DFT results

tetragonal lanthanum gold antimonide (LaAuSb<sub>2</sub>) (space group P4/nmm, tetragonal)
functional: DFT (r2SCAN)
mean atomic volume: 26.5 Å³/atom
measured: volume 25.66 Å³/atom (diffraction)

rhombohedral LaFClI (space group R3m, rhombohedral), +1.5% biaxial strain in the (0001) plane
functional: PBEsol+D3
mean atomic volume: 26.4 Å³/atom

orthorhombic cobalt copper chromium sulfide (CoCuCrS<sub>4</sub>) (space group P222, orthorhombic)
functional: r2SCAN+rVV10
remark: doubtful
mean atomic volume: 19.8 Å³/atom

tetragonal Ti-W compound TiW (space group P4/nmm, tetragonal)
functional: hybrid DFT (HSE06)
mean atomic volume: 16.3 Å³/atom

orthorhombic Ca<sub>2</sub>Pd<sub>4</sub>SiGeAs<sub>2</sub> (space group Amm2, orthorhombic)
functional: DFT (r2SCAN)
mean atomic volume: 18.4 Å³/atom

Ga3P2Sb (space group Cm)
functional: DFT (r2SCAN)
mean atomic volume: 22.9 Å³/atom

orthorhombic W-Ru-Cu compound WRu<sub>2</sub>Cu (space group Cmcm, orthorhombic)
functional: hybrid DFT (HSE06)
mean atomic volume: 13.7 Å³/atom

tetragonal calcium gallium nitride (Ca<sub>3</sub>GaN<sub>3</sub>) (space group P4/mmm, tetragonal)
functional: DFT (PBEsol)
mean atomic volume: 15.8 Å³/atom

monoclinic zirconium aluminum gallium nitride (Zr<sub>6</sub>AlGa<sub>2</sub>N<sub>3</sub>) (space group C2/m, monoclinic)
functional: DFT (PBEsol)
mean atomic volume: 15.8 Å³/atom

trigonal HfSi<sub>5</sub>C<sub>4</sub>Ge<sub>2</sub> (space group P3m1, trigonal)
functional: LAK
mean atomic volume: 14.5 Å³/atom

cubic Ti-Ru-Al compound TiRuAl<sub>2</sub> (space group F-43m, cubic)
functional: DFT (PBEsol)
mean atomic volume: 14.1 Å³/atom

hexagonal Ca<sub>2</sub>Zn<sub>2</sub>SiGe (space group P-6m2, hexagonal)
functional: SG4
mean atomic volume: 20.7 Å³/atom